Simulation summary

crystal, symmetry, system, method, remark, result, experiment
tetragonal LaCoIn6, #123, -, HSE03, -, lowest optical phonon at the zone centre (negative if imaginary) 18.15 cm⁻¹, -
monoclinic Sc6AsP2Sb3, #12, "-1.5% equibiaxial strain in (010), other strain components zero", HSE12s+SOC, -, calculated band gap 0.00 eV, -
tetragonal Pt3AgCd2, #123, -, PET-OMAD-S (machine-learned potential), without LO-TO splitting, highest zone-center phonon 186 cm-1, -
orthorhombic copper germanate, #51, "[001], [100] shear strain component = +4.5%", PBEsol+SOC, -, calculated band gap 0.00 eV, "unstrained CuGeO3 (Pmma): optical gap 3.5 eV (roughly, at an unstated temperature, from the absorption edge)"
monoclinic Cu2ZnSiSe2Te2, #5, -, hybrid DFT (HSE06), -, calculated band gap 1.39 eV, -
Nb2Mn4GeSi, P4/mmm, -, DFT (r2SCAN), doubtful: it relaxed to a cell whose proportions differ from the given one's by over 8%, magnetic moment 1.30 μB/atom, -
tetragonal RuTiTaO6, #102, (001) in-plane biaxial strain of -1%, DFT-PBEsol, -, volume 10.8 Å³/atom, -
orthorhombic Ti3ZrC3, #63, -, DFT (LDA), doubtful: it includes the strain energy of another functional's geometry, formation energy -0.79 eV/atom, -
Nb3Si2, P4/mbm, -, DFT (r2SCAN), -, density 7.016 g/cm³; mean distance to the nearest neighbour 2.536 Å; lattice constant a 6.724 Å; lattice constant c 3.506 Å; mean distance from the Si site to its 9 nearest neighbours 2.627 Å, -
monoclinic Zr4Pt4SnGeSi2, #6, uniaxial strain ∥ [001]: -2.4%, GW (G0W0 from r2SCAN), -, calculated band gap 1.45 eV, -
LiLuRhSb, F-43m, -, DFT (r2SCAN), -, bulk modulus 110 GPa, -
monoclinic C6FI2N3O6, #5, -, rVV10, -, bulk modulus 15 GPa, -
tetragonal Mg4PbP2Sb2, #123, at the lattice parameters of Mg4PbP2As2, DFT (r2SCAN), -, calculated band gap 0.00 eV, -
rhombohedral Au3TeSe3Br, #160, -, PET-OMat-S (machine-learned potential), -, shear modulus (Hill average) 7.92 GPa; Young's modulus (Hill average) 20.36 GPa; elastic constant C11 63.37 GPa; elastic constant C12 26.46 GPa; elastic constant C13 9.07 GPa; elastic constant C33 6.88 GPa, -
HfNb4, C2/m, -, PET-OMAD-S (machine-learned potential), -, formation energy 0.05 eV/atom, -
monoclinic CuHg2GaSe3S, #8, ordered Cm structure with 50% unlike-atom pairs, DFT (r2SCAN), -, volume 24.5 Å³/atom, -
orthorhombic Cd2HgS3, #44, -, GAM, -, bulk modulus 46 GPa, -
GdTe2, P4/nmm, -, PBEsol+SOC, -, magnetic moment 2.29 μB/atom, -
orthorhombic Si4CSn3, #25, (001) in-plane biaxial strain of -1%, DFT (r2SCAN), -, longest distance from Si to its first shell of neighbours 2.549 Å; strain normal to the (001) plane 0.805 %, -
orthorhombic Cl (chlorine), #64, uniaxial strain ∥ [100]: +2.25%, DFT (LDA), doubtful, hole mass (harmonic mean over directions) 6.481 m_e, -
tetragonal MoAu8, #139, -, hybrid DFT (HSE06), -, density of states within about 0.2 eV of the Fermi level 0.367 states/eV per atom; spin polarisation near the Fermi level -13.57 %; largest spin moment on one atom 2.924 μB, -
HfNi2As2, I4/mmm, -, PBEsol+DMFT, -, calculated band gap 0.00 eV, -
trigonal SrPb2Te3, #164, at the lattice parameters of SrSn2Te3, HSE12, -, bulk modulus 48 GPa, -
TaTi2, Fd-3m, -, r2SCAN+rVV10, -, density of states within about 0.2 eV of the Fermi level 1.366 states/eV per atom; spin polarisation near the Fermi level -12.86 %; largest spin moment on one atom 0.699 μB, -
hexagonal Xe (xenon), #194, -, HSE06+D3, -, electron effective mass 0.45 m_e, -
RbYbO2, R-3m, -, hybrid DFT (HSE06), 4f levels left out, calculated smallest direct gap 5.363 eV, -
cubic AgHgF3, #221, -, DFT-PBEsol, -, volume 17.7 Å³/atom, -
V2SSe3, Pmm2, -, HISS, -, magnetic moment 0.33 μB/atom, -
Al2TeS4, C2/m, -, rMS-RPBEl, -, electron effective mass 0.47 m_e, -
B6NP4As, P3m1, -, WC, doubtful: the gap is so narrow that the bands may be inverted, electron effective mass 0.30 m_e, -
H3CdSCl3, Pm, -, r2SCAN+D3(BJ), -, volume 17.8 Å³/atom, -
D022 VPt3, -, "+1.5% equibiaxial strain in (100), other strain components zero", DFT (r2SCAN), -, "density of states within about 0.2 eV of the Fermi level 0.780 states/eV per atom; mean Fermi velocity 3.931 10⁵ m/s; spin polarisation near the Fermi level 45.00 %; largest spin moment on one atom 1.378 μB; energy relative to the unstrained cell 10.92 meV/atom; mean in-plane stress, positive in tension 7.727 GPa", "unstrained VPt3 (phase not stated): ordered moment 1 μB (for V, 1.7 K, atomically ordered)"